Calculated properties

CaRuIrSi$_{2}$ (I$\bar{4}$m2) | LAK | atomic volume 17.0 Å^3/atom
TlIO$_{3}$ (thallium(I) iodate) (R3m) | BEEF-vdW | atomic volume 20.8 Å^3/atom
rhombohedral tin telluride | LDA | atomic volume 30.1 Å^3/atom [expt.: SnTe (Fm-3m): volume = 31.45 Å³/atom (diffraction)]
LaRu$_{2}$Si$_{2}$N (I4/mmm), +1.5% axial strain in the [110] direction | r²SCAN | atomic volume 16.1 Å^3/atom
NiPtBr$_{6}$ (R$\bar{3}$) | r2SCANh (remark: not the ground state) | atomic volume 24.9 Å^3/atom
GaCl$_{3}$ (gallium trichloride) (P$\bar{1}$) | r2SCAN+D3(BJ) (remark: doubtful) | atomic volume 28.9 Å^3/atom [expt.: GaCl3 (C2/m): volume = 29.31 Å³/atom (diffraction)]
SrBeSbH (P3m1), -3% axial strain in the [0001] direction | PBEsol | atomic volume 18.1 Å^3/atom
ScGaAl$_{2}$N$_{4}$ (Pm), at 4 GPa | PET-MAD-S 1.6 (machine-learned potential) | atomic volume 11.3 Å^3/atom
NbTa$_{3}$Si$_{2}$ (Fmm2) | r²SCAN | atomic volume 16.1 Å^3/atom
Zr3Zn2In (P4/mmm) | r²SCAN | atomic volume 19.5 Å^3/atom
CuBiO$_{2}$ (C2/m) | r2SCAN+rVV10 | atomic volume 16.8 Å^3/atom
SrV2O6 (C2/m) | AM05 | atomic volume 15.2 Å^3/atom [expt.: SrV2O6 (Pnma): volume = 12.49 Å³/atom (diffraction)]
Li$_{4}$AgCl$_{5}$ (R3m), +1% axial strain in the [1$\bar{1}$00] direction | r2SCAN+D4 | atomic volume 21.3 Å^3/atom
TiCoAl$_{2}$ (P4/mmm) | TM | atomic volume 13.5 Å^3/atom
V$_{2}$Cu$_{2}$C (R$\bar{3}$m) | HSE06 | atomic volume 11.6 Å^3/atom
Ga$_{2}$NAs (R3m) | PET-OMAD-S (machine-learned potential) | atomic volume 16.6 Å^3/atom